Simulation summary

K2AgRuF6 (Fm-3m) by DFT (PBEsol) -> lattice parameter a 8.617 Å, volumetric mass density 4.164 g/cm^3, average nearest-neighbour interatomic distance 2.238 Å
Pt3GeSi (Cmcm) by DFT (r2SCAN) -> lattice parameter a 3.266 Å, b lattice parameter 12.30 Å, cell parameter along the c axis 7.721 Å, volumetric mass density 14.69 g/cm^3, average nearest-neighbour interatomic distance 2.550 Å, shortest center-to-vertex distance in the Ge coordination polyhedron 2.569 Å
PbSi$_5$Ge$_6$ (#156), -1.5% uniaxial strain along [0001] by DFT (r2SCAN) -> lattice parameter a 3.983 Å, cell parameter along the c axis 19.65 Å, volumetric mass density 4.817 g/cm^3, average nearest-neighbour interatomic distance 2.412 Å, shortest center-to-vertex distance in the Si coordination polyhedron 2.364 Å, distance from Si to its farthest first-shell neighbor 2.423 Å
niobium diantimonide (#12), -1.6% biaxial strain in the (010) plane by DFT (r2SCAN) -> lattice parameter a 10.12 Å, b lattice parameter 3.721 Å, cell parameter along the c axis 8.263 Å, volumetric mass density 8.298 g/cm^3, average nearest-neighbour interatomic distance 2.843 Å, shortest center-to-vertex distance in the Sb coordination polyhedron 2.776 Å [observed: NbSb2 (C2/m): a = 10.233, b = 3.63, c = 8.329 Å (powder X-ray diffraction, on the paper's own axes); unstrained NbSb2 (monoclinic, C2/m): density = 8.22 g/cm³]
ScCrSi$_3$ (#65) by DFT (PBE) -> lattice parameter a 3.751 Å, b lattice parameter 22.56 Å, cell parameter along the c axis 3.798 Å
bcc elemental tantalum by DFT (PBE) -> lattice parameter a 3.319 Å, volumetric mass density 16.43 g/cm^3, average nearest-neighbour interatomic distance 2.875 Å [observed: a = 3.3 Å (bcc, bulk), density = 16.65 g/cm³ (bcc)]
BaPbHf$_2$O$_6$ (#123), at 5 GPa by DFT (PBE) -> lattice parameter a 4.146 Å, cell parameter along the c axis 8.287 Å, volumetric mass density 9.297 g/cm^3, average nearest-neighbour interatomic distance 2.240 Å, mean distance d$_{avg}$ of the 12 nearest atoms from the Pb site 2.928 Å
Fe$_4$SbAs (#216) by DFT (PBE) -> lattice parameter a 11.23 Å
NbW$_2$Mo$_3$ (#12), +1.6% biaxial strain in the (010) plane by DFT (r2SCAN) -> lattice parameter a 9.675 Å, b lattice parameter 4.444 Å, cell parameter along the c axis 5.589 Å, volumetric mass density 12.65 g/cm^3, average nearest-neighbour interatomic distance 2.740 Å, shortest center-to-vertex distance in the W coordination polyhedron 2.726 Å
Mg2CdZn3Se6 (P3m1) by DFT (PBEsol) -> lattice parameter a 4.093 Å, cell parameter along the c axis 20.26 Å, volumetric mass density 4.693 g/cm^3, average nearest-neighbour interatomic distance 2.485 Å, shortest center-to-vertex distance in the Zn coordination polyhedron 2.438 Å, distance from Zn to its farthest first-shell neighbor 2.483 Å
SnGeSSe (#31) by rev-vdW-DF2 -> lattice parameter a 3.943 Å, b lattice parameter 11.16 Å, cell parameter along the c axis 4.357 Å, volumetric mass density 5.236 g/cm^3, average nearest-neighbour interatomic distance 2.617 Å
K2Na3Ag3Se4 (Cm) by DFT (PBE) -> lattice parameter a 17.62 Å, b lattice parameter 4.638 Å, cell parameter along the c axis 9.803 Å, volumetric mass density 3.760 g/cm^3, average nearest-neighbour interatomic distance 2.773 Å, β angle of the conventional unit cell 119.9 °
HfSSe (P3m1), P3m1 order with 25% unlike pairs by r2SCAN+D3(BJ) -> lattice parameter a 3.683 Å, cell parameter along the c axis 24.13 Å, volumetric mass density 6.785 g/cm^3, average nearest-neighbour interatomic distance 2.588 Å
W2Mo2Se5Te3 (P3m1) by PBE+D3(BJ) -> lattice parameter a 3.360 Å, cell parameter along the c axis 26.23 Å, volumetric mass density 8.658 g/cm^3, average nearest-neighbour interatomic distance 2.584 Å
MoVS3Te, sheet by DFT (PBEsol) -> lattice parameter a 3.231 Å, b lattice parameter 5.572 Å, average nearest-neighbour interatomic distance 2.404 Å, separation of the outermost nuclei along the surface normal 3.396 Å, shortest center-to-vertex distance in the Te coordination polyhedron 2.682 Å, distance from Te to its farthest first-shell neighbor 2.698 Å
orthorhombic platinum monosilicide, +3% uniaxial strain along [100] by DFT (PBE) -> lattice parameter a 5.830 Å, b lattice parameter 3.578 Å, cell parameter along the c axis 5.963 Å, volumetric mass density 11.92 g/cm^3, average nearest-neighbour interatomic distance 2.447 Å, shortest center-to-vertex distance in the Si coordination polyhedron 2.447 Å [observed: PtSi (Pnma): a = 5.577 Å (diffraction, on the paper's own axes); unstrained PtSi (MnP type, Pnma): density = 12.4 g/cm³]
AlB$_3$N$_4$ (#44), at 4 GPa by r2SCAN+D3(BJ) -> lattice parameter a 2.615 Å, b lattice parameter 12.36 Å, cell parameter along the c axis 4.670 Å, volumetric mass density 2.539 g/cm^3, average nearest-neighbour interatomic distance 1.488 Å, shortest center-to-vertex distance in the Al coordination polyhedron 1.645 Å
Sn$_2$Ge$_2$SeS$_2$Te (#6), Pm order with 22% unlike pairs by DFT (PBEsol) -> lattice parameter a 4.489 Å, b lattice parameter 3.954 Å, cell parameter along the c axis 10.84 Å, volumetric mass density 5.637 g/cm^3, average nearest-neighbour interatomic distance 2.613 Å
BaCrAlO$_4$ (#5) by PBE+U -> lattice parameter a 9.148 Å, b lattice parameter 5.333 Å, cell parameter along the c axis 9.047 Å, β angle of the conventional unit cell 90.60 °
TaMoS$_3$Se (#156), +0.8% biaxial strain in the (0001) plane by rev-vdW-DF2 -> lattice parameter a 3.305 Å, cell parameter along the c axis 12.35 Å, volumetric mass density 6.423 g/cm^3, average nearest-neighbour interatomic distance 2.471 Å, shortest center-to-vertex distance in the Ta coordination polyhedron 2.471 Å, distance from Ta to its farthest first-shell neighbor 2.474 Å
alpha-trizinc diphosphide (#137), +1% biaxial strain in the (001) plane by DFT (PBEsol) -> lattice parameter a 8.062 Å, cell parameter along the c axis 11.10 Å, volumetric mass density 4.754 g/cm^3, average nearest-neighbour interatomic distance 2.349 Å, shortest center-to-vertex distance in the P coordination polyhedron 2.321 Å, distance from P to its farthest first-shell neighbor 2.559 Å [observed: unstrained Zn3P2 (P42/nmc): density = 4.55 g/cm³ (288 to 298 K); unstrained Zn3P2 (Zn3P2 type, P42/nmc): a = 8.11, c = 11.47 Å]
Ti$_2$Nb$_3$N$_5$ (#12), +1% uniaxial strain along [100] by DFT (r2SCAN) -> lattice parameter a 10.40 Å, b lattice parameter 3.037 Å, cell parameter along the c axis 7.502 Å, volumetric mass density 7.185 g/cm^3, average nearest-neighbour interatomic distance 2.142 Å, shortest center-to-vertex distance in the Nb coordination polyhedron 2.192 Å
bcc elemental iron (#229) by DFT (PBE) -> lattice parameter a 2.833 Å, volumetric mass density 8.153 g/cm^3, average nearest-neighbour interatomic distance 2.454 Å [observed: a = 2.86 Å (α, bcc, 293 K), density = 7.874 g/cm³ (alpha)]
GaAl$_3$N$_4$ (#6) by DFT (PBEsol) -> lattice parameter a 5.043 Å, b lattice parameter 3.130 Å, cell parameter along the c axis 5.417 Å, volumetric mass density 4.014 g/cm^3, average nearest-neighbour interatomic distance 1.897 Å, β angle of the conventional unit cell 90.03 °